B₂CrHfO₆ (P1̄) by r²SCAN+U -> formation energy -2.9 eV/atom
Cs2TlLuI6 (Fm-3m) by HSEsol -> formation energy -1.4 eV/atom
Ca2RuO4 (Pbca) by r²SCAN -> formation energy -2.4 eV/atom
clinopyroxene NaO₆Si₂Ti by r²SCAN+U -> formation energy -3.0 eV/atom
Cs₂O₁₂ThU₃ (Fmmm) by r²SCAN -> formation energy -3.2 eV/atom
Cr2Al (I4/mmm) by r²SCAN -> formation energy -0.2 eV/atom [expt.: formation enthalpy -32.7 kJ/mol, or -0.113 eV/atom (C11)]
Ir₂LiTa (Fm3̄m) by r²SCAN -> formation energy -0.7 eV/atom
Ca5SiSb2 (Pnma) by r²SCAN+rVV10 -> formation energy -1.0 eV/atom
MnB4 (Pnnm) by PBE -> formation energy -0.3 eV/atom
K₂P₂Pd (Cmcm) by PBE -> formation energy -0.6 eV/atom
Ge₂ScZr (Amm2) by PBE -> formation energy -0.8 eV/atom
CsRbCuP (Ama2) by r²SCAN -> formation energy -0.4 eV/atom
Br₂CoPdS₂ (P3̄m1) by r²SCAN+rVV10 -> formation energy -0.4 eV/atom
ClFeHO (P3̄m1) by r²SCAN+rVV10 -> formation energy -1.1 eV/atom
LiAlO2 (C2/m) by r²SCAN -> formation energy -2.9 eV/atom [expt.: LiAlO2 (P41212): formation enthalpy -1190 kJ/mol, or -3.08 eV/atom (298 K, Kubaschewski's thermochemical tables)]
AgF₆Sn (P2₁/c) by r²SCAN -> formation energy -2.1 eV/atom